First-principles data

Mo2SnS6 in P-3m1, lattice fixed to that of Hf2SnS6 by r²SCAN+rVV10 (remark: without LO-TO splitting) -> highest-frequency Γ mode without LO–TO splitting 356 cm⁻¹
In5N2PAs2 in Cm by r2SCAN -> lowest q = 0 optical phonon frequency ν_opt (minus sign if imaginary) 45.88 cm⁻¹
InS in R-3m, +4.5% shear deformation between [11-20] and [0001] by HSE06+D3 -> lowest q = 0 optical phonon frequency ν_opt (minus sign if imaginary) 45.73 cm⁻¹
half-Heusler NbIrGe by evGW0@PBEsol -> computed VBM–CBM gap 1.0 eV
K3RbMg4Bi4 in I4mm by SCAN -> E_f -0.6 eV atom⁻¹
VMo2TaS8 in Pmm2, +3% shear strain between [010] and [100] by r²SCAN+D3(BJ) (remark: without LO-TO splitting) -> highest-frequency Γ mode without LO–TO splitting 430 cm⁻¹
Mg5AsP7 in Cm by evGW0@r²SCAN -> computed VBM–CBM gap 1.2 eV
Rb2PdF6 in P-3m1 by r2SCAN -> mean atomic volume 16 Å3/atom [observed: Rb2PdF6 (Fm-3m): volume 17.48 Å³/atom (diffraction)]
HfSnS4 in P2/m by rVV10 -> mean atomic volume 23 Å3/atom
Ca2HfSe4 in I4/mmm by PBEsol -> computed VBM–CBM gap 0.0 eV
Ni4InSb in C2/m by HSE06 -> E_f -0.1 eV atom⁻¹
Na5NCl2 in R-3m by r2SCAN -> mean atomic volume 21 Å3/atom